Task: estimate the HISS result for VSb2 (space group I4/mcm) (-3% biaxial strain in the (110) plane, other dimensions held) (remark: without LO-TO splitting).
Answer: top optical phonon 310 cm-1

Task: estimate the EV93 result for zircon-type LuVO4 (space group I41/amd).
Answer: mean electronic relative permittivity 4.238, long-wavelength refractive index (mean over directions) 2.059 and birefringence (extraordinary less ordinary index) 0.191

Task: estimate the r2SCAN+D3(BJ) result for strontium oxide (SrO$_2$) (space group Cmcm) ((001) plane strained biaxially by +1%).
Answer: energy relative to the unstrained cell 1.479 meV/atom and mean in-plane stress, positive in tension 1.345 GPa

Q: What does CHGNet 0.3.0 (machine-learned potential) give for Ag?
A: The volume is 18 Å³/atom.
Experimentally, Ag (Fm-3m) has a volume of 16.87 Å³/atom (diffraction).